chalcopyrite AlCuS2 | DFT (PBEsol) | mean atomic volume: 18.1 Å3/atom [observed: volume = 18.57 Å³/atom (diffraction)]
ScRuC2 in P4/nmm | HSE06 hybrid DFT | mean atomic volume: 11.5 Å3/atom
hexagonal BeSe in P63/mmc, No. 194, under 8 GPa pressure | DFT (PBEsol) | mean atomic volume: 13.5 Å3/atom
La2NiAgGe4 in Amm2 | SevenNet-0 (machine-learned potential) | mean atomic volume: 21.1 Å3/atom
Co2AlSi in Fm-3m, spins alternating (001) planes | HSE06 hybrid DFT | mean atomic volume: 10.9 Å3/atom
wurtzite ZnTe in P63mc | AM05 | mean atomic volume: 28.3 Å3/atom [observed: volume = 27.59 Å³/atom (diffraction)]
monoclinic Co4WV3Ge4 in Pm, No. 6 | MACE-MPA-0 (machine-learned potential) | mean atomic volume: 13.0 Å3/atom
orthorhombic Al6Ir2CaSr in Amm2, No. 38 | PET-OMat-S (machine-learned potential) | mean atomic volume: 20.4 Å3/atom
Bi2YInO6 in Pc, +1.2% biaxial strain in the (001) plane | r2SCAN meta-GGA | mean atomic volume: 14.9 Å3/atom
orthorhombic CuSrO2, +2% axial strain in the [010] direction | HISS | mean atomic volume: 13.9 Å3/atom
tetragonal Pb5GaMg4 in P4/mmm, No. 123 | DFT (PBEsol) | mean atomic volume: 25.1 Å3/atom
trigonal Zn2CdO3 in P3m1, No. 156 | MACE-MPA-0 (machine-learned potential) | mean atomic volume: 13.8 Å3/atom
orthorhombic VGeO4 in Cmmm, No. 65 | r2SCAN meta-GGA | mean atomic volume: 9.6 Å3/atom
tetragonal Pt2SrSbGe in P4/nmm, No. 129 | PET-OMAD-S (machine-learned potential) | mean atomic volume: 21.1 Å3/atom
cubic PbNiLuLi in F-43m, No. 216, (001) biaxial strain, ε = +1% | MS2 | mean atomic volume: 17.0 Å3/atom
tetragonal Zn2HgCd2Te5 in I-4m2, No. 119 | PET-MAD-S 1.6+D3(BJ) (machine-learned potential) | mean atomic volume: 31.8 Å3/atom